Simulation summary

| Formula | Symmetry | System | Functional | Volume per atom [Å³ per atom] | experiment |
|---|---|---|---|---|---|
| HfNbCN | P4/mmm | - | DFT-r2SCAN | 11 | - |
| Tl2PbOsO6 | R-3 | - | DFT-r2SCAN | 15 | - |
| potassium peroxide | Immm, #71 | - | DFT-r2SCAN | 19 | K2O2 (Cmce): volume 19.10 Å³/atom (diffraction) |
| Cs2BIBr6 | C2/c, #15 | - | r2SCAN+rVV10 | 35 | - |
| Au2Ga2Sb | I4/mmm, #139 | - | DFT-r2SCAN | 20 | - |
| Na3AsS3 | R3c | - | DFT-r2SCAN | 22 | Na3AsS3 (P213): volume 22.45 Å³/atom (diffraction) |
| LaMgZn | P-62m, #189 | - | DFT-PBEsol | 24 | - |
| Sr5Mg10Al2N12 | Amm2 | no spin | r2SCAN+rVV10 | 14 | - |
| ZrHCl2 | Cmcm, #63 | - | r2SCAN+rVV10 | 23 | - |
| cubic antiperovskite trisodium oxybromide | - | - | r2SCAN+rVV10 | 18 | - |
| RuPd6Pt9P2 | C2/m, #12 | - | DFT-r2SCAN | 15 | - |
| Ca3Sc2Zr3O12 | Ia-3d, #230 | - | DFT-r2SCAN | 14 | - |
| SrPdAg | P-6m2, #187 | - | DFT-r2SCAN | 25 | - |
| SbAsTe3 | P-3m1, #164 | - | optB86b-vdW | 31 | - |
| ScTaS4 | P2, #3 | - | DFT-r2SCAN | 23 | - |
| Ra3GeO | Pnma, #62 | - | r2SCAN+rVV10 | 34 | - |
| SrNiSi | P4/nmm, #129 | - | r2SCAN+rVV10 | 23 | - |
| ThOs2Al | R-3m, #166 | - | DFT-r2SCAN | 18 | - |
| Hf7Al6 | R-3m | - | DFT-r2SCAN | 19 | - |
| LaCoSi | P4/nmm, #129 | - | DFT-r2SCAN | 20 | - |
| RbAgO | I4/mmm, #139 | - | DFT-r2SCAN | 24 | volume 23.74 Å³/atom (diffraction) |
| Na2TeO4 | P2/c | - | DFT-r2SCAN | 15 | Na2TeO4 (Pbcn): volume 13.22 Å³/atom (diffraction) |
| Nb5B8F2 | Immm | - | DFT-r2SCAN | 10 | - |
| Y2IrBr2 | P63/mmc | - | vdW-DF3-opt2 | 27 | - |